1. PbSe in I41/amd: HSE06 least vertical distance from the electrons' band to the next, near its edge, in HSE06, up to 5 eV 0.13 eV
2. Ga2PtTe7V2 in R3m: r²SCAN+D4 density 6.66 g/cm³, energy above competing phases 31 meV/atom
3. cadmium cyanamide (CdCN2) in P6_3/mmc: the Bethe-Salpeter equation (on r²SCAN's bands) binding energy of the lowest singlet exciton by the Bethe-Salpeter equation 0.434 eV, separation of the lowest singlet from the first that isn't dark 434 meV
4. Ba3LaLu2O9Sc in R3: r2SCAN bulk modulus 111 GPa
5. magnesium orthostannate (Mg2SnO4) in Cmmm: r²SCAN+rVV10 volume 11.4 Å³ per atom
6. BeIr4Pt4Si3 in P-43m: r2SCAN energy of formation -0.61 eV per atom
7. ITe4(02-21) surface in R-3m: r²SCAN+rVV10 (remark: perhaps lowered by a distortion) surface energy 0.23 J/m²
8. Au4Pd4Sm in I4/mmm: phonons alone in r²SCAN, at 300 K mean free path of electrons at 300 K in r2SCAN 25.4 nm
9. GaMoO2 in P2/c: r2SCAN largest atomic moment 0.43 μB, magnetisation 0.00 T, size of the spin polarisation at Fermi level 0.00 %
10. AgHgInS3SeZn in P1: r2SCAN energy above competing phases 32 meV/atom
11. ordered CdSe0.5S0.5 in R3m: r2SCAN volume 27.1 Å³ per atom
12. Sr3Al2O6 in P21/c: HSE06 calculated least direct gap 5.32 eV, density 4.08 g/cm³, energy above competing phases 6 meV/atom [expt.: Sr3Al2O6 (Pa-3): band gap 6.3 eV]
13. manganese aluminum germanide (MnAlGe) in I4mm, no spin: r2SCAN volume 12.8 Å³ per atom [expt.: MnAlGe (P4/nmm): volume 15.15 Å³/atom (diffraction)]
14. CsIn2Sb2 in Immm: r²SCAN+rVV10 volume 36.6 Å³ per atom
15. CaMo2O4 in P-1, temperature: 300: derived from AMSET without the carriers' screening of phonons (r²SCAN's bands fitted to HSE06's, with spin-orbit coupling), and from the phonons' Boltzmann equation (r²SCAN) peak figure of merit with electrons at 900 K for the lattice scaled from 300 K 0.15
16. TlAgBi2Se4 in R-3m: HSE06 calculated band gap 0.77 eV